Task: estimate the r²SCAN+rVV10 result for orthorhombic potassium magnesium trichloride.
Answer: formation energy -2.28 eV per atom

Q: What does r²SCAN+U give for Ti₂V₄O₉ (space group P3̄c1, trigonal)?
A: The formation energy is -2.79 eV per atom.

Task: estimate the HSE06+D3 result for BeSnP2 (space group I-42d).
Answer: formation energy -0.29 eV per atom

Task: estimate the r²SCAN+rVV10 result for TiTaSe₄ (space group P2/m, monoclinic).
Answer: formation energy -1.12 eV per atom

Task: estimate the rev-vdW-DF2 result for TbTeI (space group Pmmn, orthorhombic).
Answer: formation energy -1.41 eV per atom

Q: What does r²SCAN give for MoPt2-type VPt₂?
A: The formation energy is -0.62 eV per atom.
Experimentally, it has a formation enthalpy of -111.6 kJ/mol (direct synthesis calorimetry at 1473 K).

Task: estimate the r²SCAN+U result for Fe₄O₅ (space group Cmcm, orthorhombic).
Answer: formation energy -1.54 eV per atom

Q: What does r²SCAN give for lanthanum(III) formate (space group R3m, rhombohedral)?
A: The formation energy is -1.56 eV per atom.

Task: estimate the r²SCAN+rVV10 result for Cd5Te4S (space group R3m).
Answer: formation energy -0.54 eV per atom

Q: What does r²SCAN give for Fe₄Ni₁₅As (space group C2/m, monoclinic)?
A: The formation energy is -0.12 eV per atom.

Q: What does r²SCAN give for WIr₃₁ (space group Pm3̄m, cubic)?
A: The formation energy is -0.03 eV per atom.

Q: What does r²SCAN+rVV10 give for Ba₃Bi₂O (space group Pbam, orthorhombic)?
A: The formation energy is -1.69 eV per atom.

Task: estimate the r²SCAN result for MgZn₃Te₄ (space group I4̄2m, tetragonal).
Answer: formation energy -0.68 eV per atom

Task: estimate the r²SCAN0 result for TlSr₂₃Zr₄O₃₂ (space group Cmmm, orthorhombic).
Answer: formation energy -3.08 eV per atom

Q: What does r²SCAN give for half-Heusler MnPdSb (space group F-43m)?
A: The formation energy is -0.48 eV per atom.

Task: estimate the r²SCAN+rVV10 result for PbSnO₂ (space group Pmmn, orthorhombic).
Answer: formation energy -1.10 eV per atom

Task: estimate the r²SCAN result for strontium orthogermanate (space group P2₁/c, monoclinic).
Answer: formation energy -2.75 eV per atom

Task: estimate the r²SCAN result for Ac₃Pt₈In (space group R3m, rhombohedral).
Answer: formation energy -0.98 eV per atom

Task: estimate the r²SCAN result for Nb8CrRh23 (space group P4/mmm).
Answer: formation energy -0.55 eV per atom

Task: estimate the r²SCAN result for Sc₅Zr₅Ga₆ (space group Amm2, orthorhombic).
Answer: formation energy -0.56 eV per atom

Q: What does r²SCAN give for CdZnTe₂ (space group I4̄2d, tetragonal) (non-spin-polarized)?
A: The formation energy is -0.56 eV per atom.

Q: What does r²SCAN give for SrCu16Fe7Sn8Se32 (space group I-42m)?
A: The formation energy is -0.40 eV per atom.

Q: What does GGA-PBEsol give for ThCuIn (space group F4̄3m, cubic)?
A: The formation energy is -0.29 eV per atom.

Task: estimate the r²SCAN+U result for In3VO6 (space group R-3).
Answer: formation energy -2.05 eV per atom

Q: What does r²SCAN give for PtSi₇O₁₆ (space group C2, monoclinic)?
A: The formation energy is -2.60 eV per atom.

Q: What does r²SCAN+rVV10 give for cadmium phosphorus triselenide (space group R3̄, rhombohedral)?
A: The formation energy is -0.41 eV per atom.

Q: What does r²SCAN give for Ca₂Mg₂As₃ (space group C2/m, monoclinic)?
A: The formation energy is -1.14 eV per atom.

Task: estimate the r²SCAN+U result for CaLaMnSbO₆ (space group Pc, monoclinic).
Answer: formation energy -2.74 eV per atom

Task: estimate the r²SCAN+rVV10 result for B1 yttrium monosulphide.
Answer: formation energy -2.30 eV per atom

Task: estimate the r²SCAN+rVV10 result for LiCd₂InS₄ (space group Cm, monoclinic).
Answer: formation energy -0.94 eV per atom

Task: estimate the HSE result for Sr5La6Nb4O24 (space group I41/a).
Answer: formation energy -3.21 eV per atom

Task: estimate the r²SCAN+D4 result for SiSeS (space group Ima2, orthorhombic).
Answer: formation energy -0.62 eV per atom